CdSbS2Cl (Pnma): calculated and measured properties

Volume. Calculations give 23.27 Å³/atom with r2SCAN+rVV10, 24.44 Å³/atom with PBE, 24.15 Å³/atom with HSE06, 22.3 Å³/atom with LDA, 23.03 Å³/atom with PET-OMat-S+D3(BJ) (machine-learned potential), 22.42 Å³/atom with HSE06+D3, 23.92 Å³/atom with r2SCAN and 24.68 Å³/atom with PET-OMat-S (machine-learned potential). In the lab it is 23.80 Å³/atom (293 K, diffraction).